With DFT-HSE06, we obtain for a sheet of Mo4Te5Se3 a theoretical band gap of 1.64 eV. With PBE+D3(BJ), we obtain for Oᵢ× in In₃GaTe₄ [P3m1, trigonal] (32-atom cell) a theoretical widest gap near the Fermi level of 0.337 eV and a theoretical gap between filled and empty levels of 0.337 eV. Calculations on a neutral O vacancy (site 6 of 8) in Sn4Si3GeO16 [Imm2] (24-atom cell) with WC yield a theoretical widest gap near the Fermi level of 1.265 eV and a theoretical gap between filled and empty levels of 1.265 eV. With DFT-PBE, we obtain for the (100) surface of PbRuO4 [P-421m] (7.1 Å film) a surface energy of 0.22 J/m2. With DFT-PBE, we obtain for the (100) face of Sr₄As₂O [I4/mmm, tetragonal] (4.9 Å film) an ionization potential of 2.73 eV. Calculations on Gaᵢ× in AgCuGa₂O₄ [P-6m2, hexagonal] (32-atom cell, from the pure elements) with PET-OMat-S (machine-learned potential) yield a formation energy of 2.34 eV. Calculations on the (110) face of quaternary Heusler VFeCoAl [F-43m, cubic] (8.0 Å film) with DFT-PBEsol yield a surface energy of 2.58 J/m2. Calculations on AlN [Fm-3m, cubic] with DFT-PBE yield a volume of 8.4 Å³/atom. Measurements on AlN (P63mc) find a volume of 10.43 Å³/atom (diffraction). Calculations on monoclinic InGaO₃ with DFT-PBEsol yield a volume of 12.3 Å³/atom. Experimentally, InGaO3 (P63/mmc) has a volume of 11.42 Å³/atom (diffraction). With DFT-r2SCAN, we obtain for Ga(Si) (8-fold site) in PdNiSi₂ [P2₁/m, monoclinic] (6.25% Ga) a density of states within about 0.4 eV of the Fermi level of 0.286 states/eV per atom. Calculations on Sn(Al) (site 2 of 2) in Al₂Ga₃As₅ [Cm, monoclinic] (1 in 6) with DFT-r2SCAN (remark: doubtful: it includes the strain energy of another functional's geometry) yield a substitution energy of 1.98 eV. With PBE0@PBE, we obtain for γ-InSe a theoretical smallest direct gap of 1.447 eV. In experiments on it, the smallest direct gap is 1.35 eV (rhombohedral).